Crystal  Space group  System  Functional  Remark  Result  experiment
ordered W0.5Mo0.5S1.5Se0.5  -  2D form, -2% in-plane uniaxial strain perpendicular to the shortest lattice vector  mTASK  doubtful  conduction band minimum below the vacuum level 3.82 eV  -
LiSc2BiO6  #146  R3 chemical order, 12% hetero-pairs  DFT-LDA  doubtful: it includes the strain energy of another functional's geometry  ΔE_f -2.63 eV/atom  -
ordered Sc4FeIn0.5Ga2.5  #139  -  r2SCAN meta-GGA  -  DOS within ~0.4 eV of E_F 0.406 states/eV per atom  -
ZnSnSSe  P63mc  +1% biaxial strain in the (0001) plane  HSE06 hybrid DFT  -  theoretical energy band gap 1.29 eV  -
Na2BePbP2  #156  ε_biax = -1% in the (0001) plane  HSE06 hybrid DFT  -  a-axis lattice constant 3.765 angstrom; c 10.52 angstrom; mass per unit volume 4.169 g/cm3; mean nearest-neighbour (NN) spacing 2.581 angstrom; minimum first-shell distance around Pb 2.608 angstrom; longest Pb bond length in the first coordination shell 2.608 angstrom  -
Ti2Cu3  I4/mmm  +1% biaxial strain in the (001) plane  EAM (force field)  -  mean atomic volume 14.3 A^3/atom  unstrained Ti2Cu3 (I4/mmm): volume = 13.77 Å³/atom (diffraction)
PSF3  #31  external pressure of 6 GPa  DD-r²SCANH  -  theoretical energy band gap 8.28 eV  -
beta-Mn-type Mo3Al2C  -  -  PET-MAD-S 1.6 (machine-learned potential)  -  mean atomic volume 13.3 A^3/atom  -
Cu3Li  #221  -  SevenNet-0 (machine-learned potential)  -  compression modulus 124 GPa  -
VCrP  #189  -  DFT-LDA  -  DOS within ~0.2 eV of E_F 0.969 states/eV per atom  -
RbLiCuAs  P21/m  +2% biaxial strain in the (001) plane  SevenNet-l3i5 (machine-learned potential)  -  mean atomic volume 26.8 A^3/atom  -
Co2Pt2Fe  #44  -  EAM (force field)  -  mean atomic volume 12.6 A^3/atom  -